First-principles data

| crystal | space group | system | method | remark | result | lab value |
|---|---|---|---|---|---|---|
| Be$_2$Ag$_4$SiGeS$_8$ | Amm2 | - | DFT (PBEsol) | - | electron effective mass 0.26 m_0 | - |
| cubic ordered Cd<sub>0.5</sub>Zn<sub>0.5</sub>Pd | #225 | - | HSEsol | without LO-TO splitting | highest phonon wavenumber at q = 0 (without LO–TO splitting) 188 cm-1 | - |
| scheelite-type scandium vanadate | #88 | under uniaxial strain of -2.4% in the [110] direction | AM05 | - | theoretical bandgap 2.30 eV | unstrained ScVO4 (I41/amd): optical gap 3.49 eV (77 K, lowest band of the luminescence excitation spectrum) |
| Sc2Pd2Pb | P4/mbm | +3% biaxial strain in the (110) plane | r2SCAN meta-GGA | doubtful | E<sub>strain</sub> 14.69 meV/atom | - |